* AlBAs2 (R3m): PET-OMAD-S (machine-learned potential) elastic constant C44 45.23 GPa, Poisson's ratio (Hill average) 0.257, Vickers hardness (empirical estimate) 7.472 GPa, longitudinal speed of sound in a polycrystal 5.941 km/s, transverse speed of sound in a polycrystal 3.396 km/s, elastic Debye temperature 427.5 K
* KSnP (P63/mmc): PBEsol+D3 density of states within about 0.2 eV of the Fermi level 0.536 states/eV per atom
* α-Sn, +1.5% biaxial strain in the (110) plane: GGA-PBEsol longitudinal speed of sound in a polycrystal 3.475 km/s, transverse speed of sound in a polycrystal 1.968 km/s, elastic Debye temperature 197.9 K; vs measured: unstrained Sn (I41/amd): longitudinal speed of sound = 3.32 km/s (293 K, isotropic solid), transverse speed of sound = 1.67 km/s (polycrystal, 295 K); unstrained Sn (gray, Fd-3m): Debye temperature = 210 K (calorimetric, low-temperature limit)
* YSF (R-3m): GGA-PBE calculated smallest direct gap 3.508 eV
* zinc-blende GaAs (F-43m), +2.4% uniaxial strain along [110]: GFN1-xTB (tight binding) energy relative to the unstrained cell 3.151 meV/atom, uniaxial stress, positive in tension 1.723 GPa
* hexagonal Na3P (P63/mmc), -1% biaxial strain in the (0001) plane: PET-MAD-S 1.6 (machine-learned potential) lowest optical phonon at the zone centre (negative if imaginary) 65.28 cm⁻¹
* ordered Sc0.5Al0.5N (R3m), -0.5% uniaxial strain along [1-100]: GGA-PBEsol calculated smallest direct gap 3.120 eV
* β-cristobalite SiO2 (I-42d), -4.5% biaxial strain in the (110) plane, other dimensions held: HSE06@PBE calculated smallest direct gap 8.095 eV; vs measured: unstrained SiO2 (P42/mnm): optical gap = 8.75 eV (single crystal, 290 K, optical absorption threshold)